First-principles data

elpasolite (K2NaAlF6), ε_biax = +1.5% in the (111) plane, all other strains zero by PBE+D3 => theoretical band gap 6.69 eV
Al2PAs [R3m, No. 160] by HSE06 => theoretical band gap 2.02 eV
CuPt-ordered InGaP2 [R3m, No. 160] by HSE06 => theoretical band gap 1.36 eV; vs lab value: band gap = 1.85 eV (CuPt-ordered, 298 K, ordered alloy, smallest gap observed)
ScSnGeSbSe5 [P3m1, No. 156], (0001) biaxial strain, ε = +2% by LDA => theoretical band gap 0.60 eV
ScNbO4 [P-4m2, No. 115], at 20 GPa by GW (G₀W₀@LDA) => theoretical band gap 3.08 eV; vs lab value: ScNbO4 (P2/c): optical gap = 4.8 eV (from a fit with excitons, not a Tauc plot, at room temperature, by diffuse reflectance, on a powder)
WO3 [P4/nmm] by HSE06@PBE => theoretical band gap 2.20 eV; vs lab value: WO3 (phase not stated): band gap = 2.7 eV (indirect, approximate)
SnSi7 [P-43m] by PBEsol+SOC (remark: doubtful: the gap is so narrow that the bands may be crossed or inverted) => theoretical band gap 0.05 eV
WMo3N4 [P2/m, No. 10], +2% [010] uniaxial strain by r2SCAN => theoretical band gap 0.00 eV
LaOF [F-43m, No. 216] by GW (G₀W₀@PBE) => theoretical band gap 7.47 eV
LaH3O3 [P63] by PBEsol => theoretical band gap 3.96 eV
YGaO3 [P63/mmc], at 3 GPa by HSE06@PBE => theoretical band gap 4.46 eV
cristobalite-type BPO4 [I-4] by HSE06@PBE => theoretical band gap 9.26 eV